DFT results

| compound | symmetry | system | functional | remark | result | lab value |
|---|---|---|---|---|---|---|
| CrTiCN | R3m | -1% biaxial strain in the (0001) plane | optB88-vdW | doubtful | net magnetic moment μ 0.38 Bohr magnetons per atom | - |
| PdAu | R-3m | - | SevenNet-l3i5 (machine-learned potential) | - | V/N 16.8 Å^3/atom | - |
| BiSbTe<sub>3</sub> | - | 2D sheet | GGA-PBEsol | - | formation energy -0.13 eV/atom | - |
| ordered ZnSe<sub>0.5</sub>Te<sub>0.5</sub> | P3m1 | +2% uniaxial deformation along [0001] | Stillinger-Weber (force field) | - | E<sub>strained</sub> − E<sub>unstrained</sub> 2.977 meV per atom; uniaxial tensile stress (negative in compression) 1.868 GPa | - |
| Si<sub>2</sub>Bi<sub>2</sub>O | I4/mmm | - | rSCAN | - | mean density of states in a window of roughly ±0.2 eV centred on E<sub>F</sub> 0.339 states/eV per atom | - |
| cesium sodium iron fluoride (Cs<sub>2</sub>NaFeF<sub>6</sub>) | Fm-3m | - | LDA+U | - | highest spin moment of any atom 4.239 μB | - |
| ordered In<sub>0.5</sub>Ga<sub>0.5</sub>AlO<sub>3</sub> | R3 | -3.6% isotropic strain within the (0001) plane | GGA-PBEsol | - | conduction-band effective mass 0.33 m0 | - |
| α-elemental tin | Fd-3m | - | GGA-PBEsol | without LO-TO splitting | highest phonon wavenumber at q = 0 (without LO–TO splitting) 183 cm^-1 | Sn (diamond cubic (alpha-Sn), Fd-3m): highest zone-centre phonon 198 cm⁻¹ (film, 300 K, Raman spectroscopy) |
| ordered Sn<sub>0.5</sub>Ge<sub>0.5</sub>S | P4/mmm | - | PET-OMAD-S (machine-learned potential) | - | min. optical phonon freq. at Γ (imag. as negative) -140.3 cm^-1 | - |
| MnFeGaO4 | Imma | - | PBE+U | - | formation energy -2.02 eV/atom | - |
| intermetallic W<sub>6</sub>Cr<sub>7</sub> | R-3m | - | GGA-PBE | - | V/N 13.7 Å^3/atom | - |
| aluminum gallium nitride (Al<sub>5</sub>GaN<sub>6</sub>) | P31m | -4.5% uniaxial deformation along [0001] | PET-OMat-S (machine-learned potential) | - | E<sub>strained</sub> − E<sub>unstrained</sub> 21.91 meV per atom; uniaxial tensile stress (negative in compression) -13.42 GPa | - |
| Hf3TiN4 | Cmmm | - | MACE-MPA-0 (machine-learned potential) | - | V/N 11.2 Å^3/atom | - |
| intermetallic RhCoAl<sub>2</sub> | P4/mmm | - | GGA-PBE | - | formation energy -0.83 eV/atom | - |
| Ba2LaNbO6 | C2/m | -1.2% biaxial strain in the (001) plane | GGA-PBEsol | - | min. optical phonon freq. at Γ (imag. as negative) 76.94 cm^-1 | - |
| KCu2Se2 | I4/mmm | at 1.5 GPa | GGA-PBEsol | - | mean density of states in a window of roughly ±0.2 eV centred on E<sub>F</sub> 0.564 states/eV per atom | - |